| Compound | Symmetry | Functional | Result | expt. |
|---|---|---|---|---|
| Ni3Sb2Se2 | P-3m1, no. 164 | r²SCAN | formation enthalpy -0.25 eV per atom | - |
| PtBe5 | F-43m | r2SCAN+rVV10 | magnetic moment 0.00 μB per atom | - |
| rock salt zirconium(II) oxide | Fm-3m, no. 225 | r2SCAN+rVV10 | volume 11.9 A^3/atom | volume = 12.33 Å³/atom (diffraction) |
| Re-Pd-Ag compound Re2Pd2Ag | P-3m1, no. 164 | r²SCAN | formation enthalpy -0.02 eV per atom | - |